MoSSe (P-6m2) by PBE0 → calculated widest gap near the Fermi level 1.796 eV, calculated gap between filled and empty levels 1.796 eV [measured: MoSSe (P3m1): optical gap = 1.68 eV (film, 1 layer, photoluminescence)]
GaAl3O6 (R3), neutral Al vacancy defect (site 3 of 3), 40-site supercell by DFT-LDA → calculated widest gap near the Fermi level 4.848 eV, calculated gap between filled and empty levels 0.000 eV [measured: GaAl3O6 (alloy, R-3c): band gap = 7.88 eV (film, XPS energy-loss onset)]
Ga2S2Te (I41md), neutral Ga vacancy defect, 30-site supercell by GGA-PBE (remark: doubtful) → calculated widest gap near the Fermi level 1.480 eV
GeSi9 (Cm), neutral Ge antisite on the Si site (site 1 of 9), 30-site supercell by DFT-LDA (remark: doubtful: the k-points may have missed a band edge, or a crossing of bands) → calculated widest gap near the Fermi level 0.599 eV, calculated gap between filled and empty levels 0.599 eV
ZrTiO4 (zirconium titanate) (Pmc21), substitutional P impurity at the O site (next to 2 Zr), 6.25% P-doped by B3LYP (remark: doubtful) → calculated widest gap near the Fermi level 2.249 eV [measured: undoped ZrTiO4 (alloy, Pbcn): band gap = 3.65 eV (diffuse reflectance at room temperature)]
rock-salt scandium nitride, neutral Sc vacancy defect, 32-site supercell by HSE03 (remark: doubtful: the moment doesn't fit the electron count, so bands are partly filled on this k-mesh) → calculated widest gap near the Fermi level 1.099 eV, calculated gap between filled and empty levels 0.000 eV, net spin moment of the cell 0.750 μB, largest spin moment on one atom 0.088 μB [measured: undoped ScN (Fm-3m): band gap = 0.9 eV]
Hf3ZrO8 (Pmm2) by GGA-PBEsol → calculated widest gap near the Fermi level 4.418 eV, calculated gap between filled and empty levels 4.418 eV
Sn4Ge7Si (P3m1) by r2SCAN0 (remark: doubtful) → calculated widest gap near the Fermi level 0.281 eV, calculated gap between filled and empty levels 0.281 eV
InGaAl4As6 (P2), substitutional S impurity at the As site (next to 4 Al), 1/12 substitution by PBE0 → calculated widest gap near the Fermi level 1.688 eV, calculated gap between filled and empty levels 0.000 eV
MoSe2 (molybdenum diselenide) (P63/mmc), (0001) biaxial strain, ε∥ = -2% by HSE06 hybrid DFT → calculated widest gap near the Fermi level 1.308 eV, calculated gap between filled and empty levels 1.308 eV [measured: unstrained MoSe2 (2H, P63/mmc): band gap = 1.14 eV (single crystal, 300 K, photoluminescence)]
Cd2SSe (Cm), neutral S self-interstitial, 36-site supercell by DFT-LDA → calculated widest gap near the Fermi level 0.365 eV, calculated gap between filled and empty levels 0.365 eV
InYSc2N4 (Pmm2), neutral Y vacancy defect, 32-site supercell by GGA-PBE (remark: doubtful: the moment doesn't fit the electron count, so bands are partly filled on this k-mesh) → calculated widest gap near the Fermi level 0.958 eV, calculated gap between filled and empty levels 0.000 eV
SnGeO4 (P21/c), substitutional In impurity at the Sn site, 16.7% In-doped by SCAN → calculated widest gap near the Fermi level 1.379 eV, calculated gap between filled and empty levels 0.000 eV
TiO2 (titanium dioxide) (Fd-3m) by GFN1-xTB (tight binding) → calculated widest gap near the Fermi level 3.167 eV, calculated gap between filled and empty levels 3.167 eV [measured: TiO2 (phase not stated): band gap = 3.0 eV (bulk)]
In3GaSe3S (P3m1), neutral S vacancy defect, 32-site supercell by HSE06@PBE → calculated widest gap near the Fermi level 0.856 eV, calculated gap between filled and empty levels 0.856 eV
InGa2N3 (P63mc) by GGA-PBEsol → calculated widest gap near the Fermi level 0.567 eV, calculated gap between filled and empty levels 0.567 eV
GeS, sheet by PBE+D3 → calculated widest gap near the Fermi level 1.783 eV, calculated gap between filled and empty levels 1.783 eV
HfSSe (P-3m1), I substituting for S, 1 in 8 by HSE06 hybrid DFT → calculated widest gap near the Fermi level 1.055 eV, calculated gap between filled and empty levels 0.000 eV
t-zirconia, substitutional Nb impurity at the Zr site, 1/8 substitution by GGA-PBE → calculated widest gap near the Fermi level 3.427 eV, calculated gap between filled and empty levels 0.000 eV [measured: undoped ZrO2 (tetragonal, P42/nmc): band gap = 5.8 eV]
Zn3SSe2 (P63mc) by HSE06@PBE → calculated widest gap near the Fermi level 2.299 eV, calculated gap between filled and empty levels 2.299 eV
B3C6PN2 (P1), substitutional O impurity at the N site (site 2 of 2), 1/8 substitution by HSE06@PBE (remark: doubtful) → calculated widest gap near the Fermi level 1.224 eV
SnO2 (tin dioxide) (Pbca), neutral O vacancy defect (site 2 of 2), 48-site supercell by PBE+D3 → calculated widest gap near the Fermi level 0.471 eV, calculated gap between filled and empty levels 0.471 eV [measured: undoped SnO2 (phase not stated): band gap = 3.6 eV (macroscopic bulk)]
ZrTiGe2O8 (Immm) by GGA-PBEsol → calculated widest gap near the Fermi level 1.416 eV, calculated gap between filled and empty levels 1.416 eV
Al4Sb3P (P-43m) by GGA-PBEsol → calculated widest gap near the Fermi level 0.792 eV, calculated gap between filled and empty levels 0.792 eV
In4Te2SeS (P3m1), substitutional Sb impurity at the Se site, 1/4 substitution by HSE06 hybrid DFT → calculated widest gap near the Fermi level 0.486 eV, calculated gap between filled and empty levels 0.000 eV
Sc2AlN3 (P21/m), neutral O interstitial, 24-site supercell by WC → calculated widest gap near the Fermi level 0.475 eV, calculated gap between filled and empty levels 0.475 eV
TiSiO4 (titanium orthosilicate) (F-43m) by DFT-LDA → calculated widest gap near the Fermi level 3.857 eV, calculated gap between filled and empty levels 3.857 eV
MnS (manganese sulfide) (R-3m), substitutional Se impurity at the S site, 1/14 substitution by HSE06 hybrid DFT → calculated widest gap near the Fermi level 2.549 eV, calculated gap between filled and empty levels 2.549 eV, net spin moment of the cell 0.000 μB, largest spin moment on one atom 4.385 μB
Pb2MoWO8 (I-4) by GGA-PBE → calculated widest gap near the Fermi level 2.664 eV, calculated gap between filled and empty levels 2.664 eV
CdZnGa4O8 (F-43m), substitutional Pb impurity at the Ga site, 1/8 substitution by DFT-LDA → calculated widest gap near the Fermi level 0.955 eV, calculated gap between filled and empty levels 0.000 eV
Mg3Zn2O5 (R-3m), neutral Zn vacancy defect, 40-site supercell by HSE06+D4 → calculated widest gap near the Fermi level 4.060 eV, calculated gap between filled and empty levels 0.000 eV, net spin moment of the cell 2 μB, largest spin moment on one atom 0.290 μB
Mo2S2SeTe (P3m1), neutral Se antisite on the S site (site 1 of 2), -3% biaxial strain in the (0001) plane, 24-atom supercell by HSE06@PBE → calculated widest gap near the Fermi level 1.055 eV, calculated gap between filled and empty levels 1.055 eV